First-principles data

Compound  Space group  Case  Method  Remark  Result  observed
gallium antimonide  -  (001) in-plane biaxial strain of -2%  optB86b-vdW  -  energy relative to the unstrained cell 5.974 meV/atom; mean in-plane stress, positive in tension -1.700 GPa  -
tetragonal K₂CdSiSe₄  #121  constrained to the Ag₂CdSiSe₄ lattice  HSE06  -  calculated band gap 2.24 eV  -
rhombohedral MgYScHfO₆  #146  (0001) in-plane biaxial strain of -2.4%  DD-r2SCANH  -  calculated band gap 7.56 eV  -
tetragonal Sr₂Zn₃Al₅  #115  -  r2SCAN  -  formation energy -0.29 eV/atom  -
monoclinic RaN₂  #15  -  HSE06  -  calculated band gap 0.00 eV  -
Ba2Pt3  P-3m1  -  rMS-RPBEl  -  formation energy -0.58 eV/atom  -
cubic Pb₂FeWO₆  #225  -  PBEsol  -  density of states within about 0.2 eV of the Fermi level 0.224 states/eV per atom; spin polarisation near the Fermi level -99.99 %; largest spin moment on one atom 3.605 μB  -
rhombohedral PtAuAg₂  #160  -  MACE-MPA-0 (machine-learned potential)  -  lowest optical phonon at the zone centre (negative if imaginary) 43.01 cm⁻¹  -
triclinic InAu₂AsTe₄  #1  -  PBEsol  doubtful: the gap is so narrow that the bands may be inverted  electron effective mass 0.23 m_e  -
InSbS2  P4/mmm  -  PBEsol  -  formation energy -0.23 eV/atom  -
monoclinic BClBrI  #11  at p = 3 GPa  HSE06+D3  -  calculated smallest direct gap 4.139 eV  -
triclinic MgGaAlSe₂STe  #1  -  HSE06  -  highest zone-centre vibration of the computed cell 416.4 cm⁻¹; energy of mixing from MgGaAlSe3Te and MgGaAlS3Te in the P1 structure 2.082 meV/atom  -
cubic Ti₃Sn  #221  -  r2SCAN  -  density of states within about 0.2 eV of the Fermi level 1.216 states/eV per atom  -
rhombohedral BAlPSb  #160  -  PET-MAD-S 1.6 (machine-learned potential)  -  elastic constant C44 45.34 GPa; Poisson's ratio (Hill average) 0.229; Vickers hardness (empirical estimate) 8.483 GPa; longitudinal speed of sound in a polycrystal 6.273 km/s; transverse speed of sound in a polycrystal 3.719 km/s; elastic Debye temperature 455.8 K  -
antiperovskite Mg₃NSb  -  at p = 15 GPa  DD-r2SCANH  -  calculated band gap 1.56 eV  Mg3NSb (Pm-3m): smallest direct gap = 1.3 eV (film, 295 K, optical absorption onset)
CuNiSn  P4/nmm  -  PBEsol  -  elastic constant C33 232.0 GPa; elastic constant C44 32.30 GPa; Drude plasma energy (mean over directions) 6.406 eV; Drude plasma energy (in the basal plane) 6.098 eV; Drude plasma energy (along c) 6.983 eV; resistivity times mean free path, ρλ (mean over directions) 8.396 10⁻¹⁶ Ω m²  -
cubic Ba₂LuVO₆  #225  -  PET-OMAD-S (machine-learned potential)  -  volume 13.6 Å³/atom  -
Ca4H6BrCl  C2/m  -  r2SCAN  -  volume 14.5 Å³/atom  -
tetragonal LiY₂Ag  #123  -  HSE06  -  formation energy -0.13 eV/atom  -
GaAl3SbAs3  R3m  -3.6% uniaxial strain along [1-100], other dimensions held  GFN1-xTB (tight binding)  -  lowest optical phonon at the zone centre (negative if imaginary) 11.91 cm⁻¹  -
TlInF2  Imma  -  rVV10  doubtful: the cell and its end members may not have kept one structure  energy of mixing from TlF and InF in the P4/nmm structure -2.209 meV/atom  -
orthorhombic Rb₂CdI₃Cl  #71  -  EV93  -  mean electronic relative permittivity 3.292; long-wavelength refractive index (mean over directions) 1.814  -
tetragonal ordered Mg₀.₂₅Hg₀.₅Zn₀.₂₅S  #121  -  r2SCAN  -  electron effective mass 0.15 m_e  -
trigonal CaIn₂Ge₂  #164  -  OFR2  -  volume 24.6 Å³/atom  -
tetragonal LaRuCoB₂  #119  -  r2SCAN  -  resistivity from phonons at 300 K (in the basal plane) 27.08 μΩ cm; resistivity from phonons at 300 K (along c) 31.16 μΩ cm; electron-phonon coupling constant λ 0.209; electrons' mean free path at 300 K 11.22 nm  -
trigonal ordered Ga₀.₅Al₀.₅As  #156  (0001) in-plane biaxial strain of +1.5%  r2SCAN  -  lattice constant a 4.060 Å; lattice constant c 6.553 Å; density 4.378 g/cm³; mean distance to the nearest neighbour 2.470 Å; shortest distance from Ga to its first shell of neighbours 2.468 Å; longest distance from Ga to its first shell of neighbours 2.483 Å  -
Mn2CoZn  P4mm  -  PBEsol  doubtful  density of states within about 0.2 eV of the Fermi level 0.935 states/eV per atom; mean Fermi velocity 1.466 10⁵ m/s; spin polarisation near the Fermi level 62.94 %; largest spin moment on one atom 2.224 μB  -
orthorhombic PtNiGeSi  #25  at p = 2.5 GPa  HSE06  -  volume 13.5 Å³/atom  -
orthorhombic ordered Hf₀.₅Zr₀.₅Se₅  #38  -  rVV10  -  volume 27.0 Å³/atom  -
tetragonal lithium aluminate  #122  -  MS2  -  volume 10.0 Å³/atom  LiAlO2 (P41212): volume = 10.52 Å³/atom (diffraction)
Zn3S2Te  R3m  -  PET-OMAD-S (machine-learned potential)  -  elastic constant C44 22.21 GPa; Poisson's ratio (Hill average) 0.312; longitudinal speed of sound in a polycrystal 4.496 km/s; transverse speed of sound in a polycrystal 2.352 km/s; elastic Debye temperature 279.5 K  -
monoclinic Pb₂Sn₂HgTe₅  #8  -  BEEF-vdW  -  hole mass (harmonic mean over directions) 0.206 m_e  -